{"compound": "sodium cadmium sulfide (Na₂CdS₂)", "space_group": "P3m1", "method": "WC", "computed smallest direct gap [eV]": 0.903}
{"compound": "TeSe₃O₈", "space_group": "Ama2", "system": "-1% uniaxial strain parallel to [010]", "method": "DSH", "computed smallest direct gap [eV]": 6.056}
{"compound": "strontium copper yttrium selenide (SrCuYSe₃)", "space_group": "P2₁/m", "system": "constrained to the SrCuBiSe₃ lattice", "method": "PBEsol+U", "computed smallest direct gap [eV]": 0.940}
{"compound": "rubidium barium antimonide (RbBaSb)", "space_group": "P4/nmm", "method": "WC", "computed smallest direct gap [eV]": 0.920}
{"compound": "LiCaBi", "space_group": "P63mc", "method": "PBE0", "computed smallest direct gap [eV]": 1.964}
{"compound": "scandium indium gallium nitride (Sc₂InGaN₄)", "space_group": "C2/m", "method": "HSE06", "computed smallest direct gap [eV]": 3.018}
{"compound": "Zn2Be3Te5", "space_group": "I-4m2", "method": "r2SCAN", "computed smallest direct gap [eV]": 2.290}
{"compound": "Tl₂MgGeS₄", "space_group": "I4̄2m", "method": "GW (G₀W₀@HSE06)", "computed smallest direct gap [eV]": 1.940}
{"compound": "In₃AsS₃", "space_group": "Cm", "system": "+4.5% uniaxial strain parallel to [001]", "method": "HSE06", "computed smallest direct gap [eV]": 0.981, "energy relative to the unstrained cell [meV/atom]": 8.686, "uniaxial stress, positive in tension [GPa]": 2.187}
{"compound": "SiO₂", "space_group": "Ibam", "method": "r2SCAN+D3(BJ)", "computed smallest direct gap [eV]": 6.695, "measured": "SiO2 (P42/mnm): optical gap 8.75 eV (single crystal, 290 K, optical absorption threshold)"}
{"compound": "PbAl4Sb4S", "space_group": "R3m", "system": "on the lattice of CdAl4Sb4S", "method": "LDA", "computed smallest direct gap [eV]": 0.842}
{"compound": "BaMoO4", "space_group": "I41/a", "system": "on the lattice of PbMoO4", "method": "HSE06", "computed smallest direct gap [eV]": 5.596, "measured": "unstrained BaMoO4 (scheelite, I41/a): optical gap 4.47 eV (powder, ball-milled 30 min at 850 rpm, crystallite size 27 nm, UV-Vis absorption)"}
{"compound": "CuGaCl4", "space_group": "I-4", "method": "HSE06", "computed smallest direct gap [eV]": 3.905}
{"compound": "gallium aluminum sulfide (GaAlS₃)", "space_group": "Cc", "system": "+0.5% uniaxial strain parallel to [001]", "method": "HSE06", "computed smallest direct gap [eV]": 3.350}
{"compound": "beta-Si₃N₄", "system": "under 6 GPa pressure", "method": "r2SCAN+rVV10", "computed smallest direct gap [eV]": 5.266, "measured": "Si3N4 (γ, spinel, Fd-3m) at ambient pressure: band gap 5.05 eV"}
{"compound": "1T-HfSe2", "space_group": "P-3m1", "system": "+1% uniaxial strain along [0001]", "method": "SCAN+rVV10", "remark": "doubtful: the pseudopotential, basis or grid may have caused an error", "computed smallest direct gap [eV]": 1.726, "measured": "unstrained HfSe2 (1T, P-3m1): smallest direct gap 2.02 eV (reflectivity)"}